First-principles data

LDA predicts that InTlAs₂ in P4/mmm has a mean atomic volume of 24 Å³ per atom.

r²SCAN+rVV10 gives SnLi₂N₂ in P3̄m1 a mean atomic volume of 10 Å³ per atom.

LDA gives MoSeTe in R3m (under biaxial strain of +2% in the (0001) plane) a mean atomic volume of 22 Å³ per atom.

GFN1-xTB (tight binding) predicts that Ga₂InPAs₂ in P3m1 has a mean atomic volume of 24 Å³ per atom.

optB88-vdW predicts that GaIn2As3 in P3m1 has a mean atomic volume of 28 Å³ per atom.

PET-MAD-S 1.6 (machine-learned potential) gives α-quartz silicon(IV) oxide a mean atomic volume of 13 Å³ per atom. Experimentally, it has a volume of 12.56 Å³/atom (diffraction).

PBEsol gives Al₄PAsSb₂ in R3m a mean atomic volume of 25 Å³ per atom.

GFN1-xTB (tight binding) predicts that Al₅InP₆ in Cm (-3% [010] uniaxial strain) has a mean atomic volume of 22 Å³ per atom.

PBE gives Pt₃Ti₃Ge₂Si in I4̄m2 a mean atomic volume of 18 Å³ per atom.

MACE-MPA-0 (machine-learned potential) predicts that Zr₂Ba₃Te₇ in I4/mmm has a mean atomic volume of 37 Å³ per atom.

PBE gives ordered Ge₁.₅Si₁.₅N₄ in R3̄m (under biaxial strain of +1.5% in the (0001) plane) a mean atomic volume of 10 Å³ per atom.

WC gives delta-niobium(III) nitride a mean atomic volume of 10 Å³ per atom. Measurements on NbN (Fm-3m) find a volume of 10.52 Å³/atom (diffraction).

r2SCAN predicts that L12 Au₃Pt has a mean atomic volume of 17 Å³ per atom.

PET-MAD-S 1.6 (machine-learned potential) gives Nb₃Ta₃C₂N₄ in Cm (at 5 gigapascals) a mean atomic volume of 11 Å³ per atom.

r2SCAN predicts that Ge2C in P-3m1 has a mean atomic volume of 15 Å³ per atom.

PET-OMat-S (machine-learned potential) predicts that Mo3InSe3 in P63/m (+1.5% uniaxial strain along [11-20]) has a mean atomic volume of 23 Å³ per atom.

MACE-MPA-0 (machine-learned potential) gives ScGaInSb₃ in I4mm a mean atomic volume of 28 Å³ per atom.

CHGNet 0.3.0 (machine-learned potential) gives Al₈CuRh₂Co in Cmmm (under biaxial strain of -2% in the (100) plane) a mean atomic volume of 16 Å³ per atom.

PET-OMAD-S+D3(BJ) (machine-learned potential) gives ordered Cd₀.₅Zn₀.₅Se in Pmc2₁ a mean atomic volume of 24 Å³ per atom.

PBE predicts that W₂MoS₉ in Cmmm has a mean atomic volume of 28 Å³ per atom.

PBE gives Ba₆GeN₂Te in P6̄m2 a mean atomic volume of 34 Å³ per atom.

rigid-ion Morse (force field) predicts that Sr2ZrTiO6 in Amm2 (at 8 GPa) (remark: doubtful) has a mean atomic volume of 13 Å³ per atom.

PBE gives Cu in Fm-3m a mean atomic volume of 12 Å³ per atom. As measured, Cu (Fm-3m) has a volume of 11.81 Å³/atom (diffraction).

MACE-MPA-0 (machine-learned potential) predicts that NbVC₂ in P6̄m2 (under biaxial strain of -3% in the (0001) plane) has a mean atomic volume of 10 Å³ per atom.